At the DFT (LDA) level, C20H10N2 in P-1 shows a calculated min. direct gap of 0.886 eV. When GaSe (phase not stated) is measured, the hole mass is 0.5 m_e (density-of-states, approximate value, p-type, Hall constant). When unstrained GaSe (R3m) is measured, the band gap is 2.0 eV. At the HSE06+D3 level, γ-GaSe (+0.5% uniaxial strain along [11-20]) shows a calculated min. direct gap of 1.854 eV and a harmonic mean of the directional hole effective masses of 0.356 m_0. At the DFT-HSE06 level, Cu2TiSe2Te in Imm2 shows a calculated min. direct gap of 1.342 eV. According to BEEF-vdW, C2H12F6N2Si in C2/c, no. 15 has a calculated min. direct gap of 6.408 eV. At the sX-LDA level, Pb4SnSe3Te2 in I4mm, no. 107 (+1% biaxial strain in the (001) plane) shows a calculated min. direct gap of 0.538 eV. According to MS1, Ba2MgAs2 in Cmc2_1, no. 36 has a calculated min. direct gap of 1.400 eV. According to DFT-r2SCAN, InSiP in R3m has a calculated min. direct gap of 1.138 eV. When SnSe2 (CdI2 type, P-3m1) is measured, the smallest direct gap is 1.97 eV (single crystal, 77 K, allowed direct transitions, optical absorption edge). At the r2SCAN+rVV10 level, SnSe2 in R-3m, no. 166 shows a calculated min. direct gap of 0.795 eV.